CrCo₂Ni₂ in C2/m, no. 12; PBEsol+SOC (remark: doubtful); density of states within about 0.4 eV of the Fermi level 1.362 states/eV per atom; largest spin moment on one atom 1.377 μB; largest orbital moment on one atom, in size 0.070 μB
Co2Al2Ge in P-3m1; GGA-PBEsol (remark: without LO-TO splitting); highest zone-center phonon frequency 383 cm⁻¹
LaRhH₆ in R3̄m, no. 166; GGA-PBEsol; lattice constant a 4.609 Å; lattice constant c 11.51 Å; density 5.833 g/cm³; mean distance to the nearest neighbour 1.758 Å
LaTaO4 in I41/a, at 1.5 GPa; r²SCAN (remark: without LO-TO splitting); highest zone-center phonon frequency 829 cm⁻¹ [measured: LaTaO4 (P21/c) at ambient pressure: highest zone-centre phonon 832 cm⁻¹ (polycrystal, 97.5% dense, infrared reflectivity fit)]
CsRbLi2I4 in Imm2, +1% biaxial strain in the (100) plane; rSCAN; theoretical smallest direct gap 4.276 eV
AsCl₂Br in P1, no. 1; PET-OMat-S+D3(BJ) (machine-learned potential); formation energy -0.87 eV per atom
Ga2Al4N5As in Cm; GGA-PBEsol; transverse speed of sound in a polycrystal 4.165 km/s; elastic Debye temperature 598.4 K
ScAgGa in P6̄m2, no. 187; LDA; formation energy -0.51 eV per atom
CdRu₂Al₃ in P4/mmm, no. 123; r²SCAN; volume 14.9 Å³ per atom
SiCN₂ in Pmn2₁, no. 31; DD-r2SCANH; theoretical smallest direct gap 4.168 eV
NbNiIrPt in Pmmm; GGA-PBEsol; density of states within about 0.2 eV of the Fermi level 0.393 states/eV per atom; mean Fermi velocity 3.451 10⁵ m/s; shear modulus (Hill average) 138.6 GPa; Young's modulus (Hill average) 357.7 GPa; Poisson's ratio (Hill average) 0.290; longitudinal speed of sound in a polycrystal 5.432 km/s
Y3AlC in Pm-3m; PET-OMat-S (machine-learned potential); volume 23.3 Å³ per atom
KRbSnCl₆ in P3m1, no. 156; SOGGA (remark: doubtful: the cell and its end members may not have kept one structure); energy of mixing from Rb2SnCl6 and K2SnCl6 in the P-3m1 structure 0.040 meV/atom
Y₃MoRu₄ in P4/mmm, no. 123; GGA-PBEsol; bulk modulus 149 GPa
Al₅P₄As in I4̄m2, no. 119, P = 2 GPa; GGA-PBEsol; volume 20.5 Å³ per atom
RuWP₂ in P6₃/mmc, no. 194; PET-OMat-S (machine-learned potential); lowest optical phonon at the zone centre (negative if imaginary) 93.02 cm⁻¹